Calculated properties

At the DD-RSH-CAM+SOC level, Ga4Al4TeSe7 (P3m1, trigonal) (+2% [11-20] uniaxial strain) shows a calculated bandgap of 1.3 eV.

According to MACE-MPA-0 (machine-learned potential), Hf3ZrTi2N6 (P-6m2, hexagonal) has an elastic stiffness constant C44 of 116.7 GPa, a Poisson's ratio (Voigt–Reuss–Hill average) of 0.255, a longitudinal sound velocity vl (polycrystalline) of 6.701 km s⁻¹, a vt (polycrystal) of 3.841 km s⁻¹ and a Debye temperature (elastic) of 570.3 K.

According to optB88-vdW, VPt (P4/mmm, tetragonal) has a DOS near EF (about ±0.2 eV) of 0.736 states/eV per atom and a mean Fermi velocity ⟨vF⟩ of 4.415 10⁵ m/s.

According to DFT-PBEsol, Mg2SnSiO6 (C2/m, monoclinic) has a conduction-band effective mass of 0.32 mₑ.

According to DFT-r2SCAN, MnNi5 (P-6m2, hexagonal) has a density of 8.674 g/cm³, an average nearest-neighbor distance ⟨dNN⟩ of 2.480 angstrom, an a of 2.523 angstrom, a cell parameter along the c axis of 12.10 angstrom and a ⟨dNN⟩ (Mn site, 12-fold coordination) of 2.519 angstrom.

At the r²SCAN+rVV10 level, Sn2PbGeSe2Te2 (Pm, monoclinic) (under biaxial strain of -0.8% in the (001) plane) shows an a of 4.636 angstrom, a b-axis length of 4.213 angstrom, a cell parameter along the c axis of 11.83 angstrom, a density of 6.689 g/cm³, an average nearest-neighbor distance ⟨dNN⟩ of 2.757 angstrom and a shortest Te–neighbor distance in the first coordination shell of 2.714 angstrom.

According to CHGNet 0.3.0 (machine-learned potential), CrB-type TaB (-0.75% [001] uniaxial strain) has a minimum optical phonon frequency ω_min at the Γ point (imaginary modes negative) of 91.49 cm^-1.

At the r²SCAN+rVV10 level, rhombohedral BiFeO3 (R3c) (+1% biaxial strain in the (10-10) plane) shows an atomic volume of 12 Å³ per atom. Measurements on unstrained BiFeO3 (R3c) find a volume of 12.46 Å³/atom (298 K, diffraction).

According to DFT-PBEsol, CsCaBN2 (I-4m2) has a calculated bandgap of 0.6 eV.

According to DFT-HSE06, BeO2 (Pa-3, cubic) has a minimum optical phonon frequency ω_min at the Γ point (imaginary modes negative) of 353.1 cm^-1.

According to r²SCAN+D3(BJ), Na2BaSrP2 (P-4m2, tetragonal) has a hole eff. mass (directional harmonic avg.) of 1.179 mₑ.

According to r²SCAN+rVV10, TiNbCo10 (C2/m, monoclinic) (remark: doubtful: it includes the strain energy of another functional's geometry) has a mixing energy relative to TiCo5 and NbCo5 in the Cmmm structure of 0.348 meV atom⁻¹.

At the SCAN level, Sc2HfIr2 (P-3m1, trigonal) shows a DOS near EF (about ±0.2 eV) of 0.536 states/eV per atom.

According to LAK, TiPtNi2 (P4/mmm, tetragonal) has a calculated bandgap of 0.0 eV.

At the WC level, La3ZnIn2 (P4/mmm, tetragonal) shows an atomic volume of 28 Å³ per atom.

At the DFT-PBEsol level, Ca2CuSi (Amm2) shows a Poisson's ratio (Voigt–Reuss–Hill average) of 0.274, a longitudinal sound velocity vl (polycrystalline) of 5.151 km s⁻¹, a vt (polycrystal) of 2.874 km s⁻¹ and a Debye temperature (elastic) of 332.8 K.

At the DFT-PBEsol level, Hf3ZrGa2C2 (P3m1) shows an atomic volume of 16 Å³ per atom.

According to DFT-r2SCAN, Nb3Mo (Fm-3m, cubic) has an intrinsic resistivity at 300 K of 12 μΩ-cm.

According to OFR2, TiPdNiIn (F-43m, cubic) has a formation energy from the elements of -0.5 eV/atom.

At the HISS level, SrCaSnO4 (Pmc21, orthorhombic) shows an atomic volume of 14 Å³ per atom.

At the DFT-r2SCAN level, ZrTiTa4Mo6 (C2/m, monoclinic) shows a ⟨dNN⟩ (Ta site, 14-fold coordination) of 2.974 angstrom.

At the DFT-HSE06 level, GaAl2N3 (I4/mmm, tetragonal) (at 10 GPa) shows an atomic volume of 8 Å³ per atom.

At the G0W0+BSE level, SnClI (Pnma, orthorhombic) shows a refractive index at 589 nm including excitonic effects of 2.768.

At the DFT (LDA) level, Li5NBr2 (Immm, orthorhombic) (at 12 GPa) shows an atomic volume of 13 Å³ per atom.

According to PET-OMat-S (machine-learned potential), Ba2Ru (P63mc, hexagonal) (remark: doubtful: it relaxed to a cell whose proportions differ from the given one's by over 8%) has a formation energy from the elements of 0.6 eV/atom.

According to DFT-HSE06, Mg2Zn2STe3 (Pmm2, orthorhombic) has a calculated bandgap of 2.1 eV.

At the DFT-r2SCAN level, Hf2Ta3VC4 (C2, monoclinic) shows a formation energy from the elements of -0.8 eV/atom.

According to DFT-HSE06, Mg2Cd2HgSeTe4 (Cm, monoclinic) has a calculated bandgap of 1.6 eV.

According to GFN1-xTB (tight binding), Pb4CdTe5 (R-3m, rhombohedral) (remark: without LO-TO splitting) has a maximum zone-center phonon frequency (no LO-TO splitting) of 164 cm^-1.

According to DFT-HSE06, Mg5HgO6 (P-3m1, trigonal) has a calculated bandgap of 2.7 eV.

According to DFT-PBEsol, In4AlP3Sb2 (Imm2, orthorhombic) has a minimum optical phonon frequency ω_min at the Γ point (imaginary modes negative) of 30.90 cm^-1.

According to MEAM (force field), VNi (P21/m, monoclinic) has an atomic volume of 12 Å³ per atom.